Compound	Space group	System	Method	Remark	Result	lab value
Cu2HfSn	Fm-3m, no. 225	(110) surface	RPBE	-	adsorption energy of H by RPBE -0.36 eV; adsorption energy of OH by RPBE -1.37 eV; adsorption energy of H less that of OH by RPBE 1.02 eV	-
Co3GaMn2	Cmmm, no. 65	-	r2SCAN meta-GGA	-	net magnetic moment 0.00 μB per atom	-
FeV2S4	C2/m	-	r2SCAN meta-GGA	-	energy of the cheapest swap of two unlike atoms 0.07 eV	-
GePt3Y	P4mm, no. 99	-	r2SCAN+rVV10	-	net magnetic moment 0.00 μB per atom	-
C14 Laves phase Tc2Zr	-	(11-20) surface	r2SCAN meta-GGA	-	work function 4.17 eV	-
InPd2Sr	Pnma, no. 62	-	r2SCAN+rVV10	-	volume 22.5 Å³ per atom	-
Cd2OSe	I-42d, no. 122	H_i defect	a hydrogen-like model (on r2SCAN's band mass)	a hydrogen-like estimate	defect's donor level, below the conduction-band bottom 0.01 eV; defect's deepest level, from the nearer band edge 0.01 eV	-
spinel Cr2CuSe4	-	(111) surface	r2SCAN meta-GGA	-	surface energy 0.80 J/m²	-
As7BiGa8	F-43m, no. 216	-	r2SCAN+rVV10	-	elongation of the equilibrium shape 1; flatness of the equilibrium shape 1; share of the equilibrium shape on its main form of face 84 %; mean surface energy of the equilibrium shape 0.764 J/m²; formation energy of a 5 nm particle -0.204 eV per atom; sphericity of the equilibrium shape 0.93	-
O8P4	C2/c, no. 15	(11-1) surface	r2SCAN+rVV10	-	ionization potential 7.45 eV	-
Ta3O6N	Cm	neutral N vacancy	r2SCAN meta-GGA	-	change of the net moment by a vacancy 0.00 μB	-
SrAlF5	P21/c	-	r2SCAN meta-GGA	-	density 3.93 g/cm³; energy above competing phases -16 meV/atom; cohesive energy 5.45 eV/atom	-
FKO10Si4Sr2	P21/c, no. 14	-	r2SCAN meta-GGA	-	volume 14.6 Å³ per atom	-
BiInS3	P21/m	-	r2SCAN+rVV10	-	density 5.61 g/cm³; cohesive energy 3.48 eV/atom	-
CuAsTe	Pnma	-	r2SCANh	-	calculated band gap 0.00 eV	-
La3O6Sc	R-3, no. 148	-	r2SCAN meta-GGA	-	volume 16.5 Å³ per atom	-
PdY3	Pnma, no. 62	-	r2SCAN meta-GGA	-	formation energy -0.48 eV per atom	-
Ga4Ge4La3	P2/m, no. 10	-	r2SCAN+rVV10	-	calculated band gap 0.00 eV	-
MnO56P16W7	P-1, no. 2	-	r2SCAN+U	-	density 4.32 g/cm³; energy above competing phases 7 meV/atom	-
HfO6Si2	C2/c, no. 15	-	G0W0@r2SCAN	-	calculated excess of the least direct gap over the band gap by G0W0, before the exciton 0.04 eV	-
Ga2Rh3Sc	Cmmm, no. 65	-	RPBE	−1.59 eV on another face	adsorption energy of CO by RPBE -1.30 eV	-
MgAl2S4	Pnma	-	HSE06 hybrid DFT	-	calculated band gap 4.06 eV	band gap 4.14 eV (single crystal, 300 K, optical energy gap)
Au5Pd2Zn	Pbam, no. 55	(201) surface	r2SCAN meta-GGA	-	adsorption energy of whole H2S in r2SCAN -0.76 eV	-
Y2CuGe3	Fmmm	-	r2SCAN+rVV10	-	shear modulus 64 GPa; Young's modulus 156 GPa	-